Calculated properties

Q: What does rev-vdW-DF2 give for Ag?
A: The V/N is 17.7 Å^3/atom.
In the lab, it shows a volume of 17.06 Å³/atom (diffraction).

Q: What does LDA give for Bi3Sb3Se2STe6 in Cm?
A: The V/N is 29.7 Å^3/atom.

Q: What does PET-MAD-S 1.6 (machine-learned potential) give for SnSiGe2 in Pm?
A: The V/N is 25.0 Å^3/atom.

Task: estimate the r2SCAN result for SnSi5Ge6 in Pm.
Answer: V/N 22.4 Å^3/atom